Simulation summary

orthorhombic Au₄BrCl₃ in Pmm2, compare: mixture
functional: RPBE
volume in RPBE: 55.52 Å³ per atom
formation energy in RPBE: -0.289 eV per atom

Na2S in Pnma, compare: structure
functional: RPBE
volume in RPBE: 22.92 Å³ per atom
formation energy in RPBE: -1.000 eV per atom
experiment: Na2S (Fm-3m): volume 23.39 Å³/atom (diffraction); Na2S (cubic, Fm-3m): formation enthalpy -372 kJ/mol (298 K)

monoclinic Na₃AsF₆ in C2/m, compare: mixture
functional: RPBE
volume in RPBE: 17.42 Å³ per atom
formation energy in RPBE: -2.408 eV per atom

trigonal NbKF₆ in P3̄1c, compare: structure
functional: RPBE
volume in RPBE: 25.93 Å³ per atom
formation energy in RPBE: -3.133 eV per atom
experiment: NbKF6 (P-4c2): volume 16.85 Å³/atom (diffraction)

hexagonal BeBaSi in P6₃/mmc, compare: mixture
functional: RPBE
volume in RPBE: 24.91 Å³ per atom
formation energy in RPBE: -0.149 eV per atom

rhombohedral BaGe₆ in R3̄c, compare: mixture
functional: RPBE
volume in RPBE: 26.89 Å³ per atom
formation energy in RPBE: -0.110 eV per atom
experiment: BaGe6 (Cmcm): volume 22.73 Å³/atom (293 K, diffraction)

orthorhombic Mn₃Cs₂Te₄ in Ibam, compare: mixture
functional: RPBE
volume in RPBE: 38.66 Å³ per atom
formation energy in RPBE: -0.675 eV per atom
largest moment on an atom in RPBE: 4.22 μB
experiment: volume 35.18 Å³/atom (108 K, diffraction)

monoclinic TaLuO₄ in P2₁, compare: structure
functional: RPBE
volume in RPBE: 11.90 Å³ per atom
formation energy in RPBE: -2.949 eV per atom
experiment: TaLuO4 (P2/c): volume 11.92 Å³/atom (diffraction)

triclinic MnCs₄S₄ in P1̄, compare: mixture
functional: RPBE
volume in RPBE: 40.73 Å³ per atom
formation energy in RPBE: -0.912 eV per atom
largest moment on an atom in RPBE: 3.99 μB

Sc3Pt3AlSi2 in P-62m, compare: mixture
functional: RPBE
volume in RPBE: 17.06 Å³ per atom
formation energy in RPBE: -1.133 eV per atom

NaCaSbO4 in P2/m, compare: mixture
functional: RPBE
volume in RPBE: 13.74 Å³ per atom
formation energy in RPBE: -1.851 eV per atom

cubic ScF₃ in Pm3̄m, compare: structure
functional: RPBE
volume in RPBE: 17.31 Å³ per atom
formation energy in RPBE: -3.879 eV per atom
experiment: volume 16.15 Å³/atom (300 K, diffraction), formation enthalpy -1658 kJ/mol (298 K)

orthorhombic CoMoB in Pnma, compare: mixture
functional: RPBE
volume in RPBE: 10.39 Å³ per atom
formation energy in RPBE: -0.423 eV per atom
experiment: volume 10.26 Å³/atom (diffraction)

orthorhombic AlMgLa in Imma, compare: mixture
functional: RPBE
volume in RPBE: 25.65 Å³ per atom
formation energy in RPBE: -0.307 eV per atom

CaTa2O6 in Pmc21, compare: structure
functional: RPBE
volume in RPBE: 13.62 Å³ per atom
formation energy in RPBE: -2.829 eV per atom
experiment: CaTa2O6 (Pnma): volume 12.41 Å³/atom (diffraction)

half-Heusler PtScSb, compare: mixture
functional: RPBE
volume in RPBE: 22.25 Å³ per atom
formation energy in RPBE: -1.145 eV per atom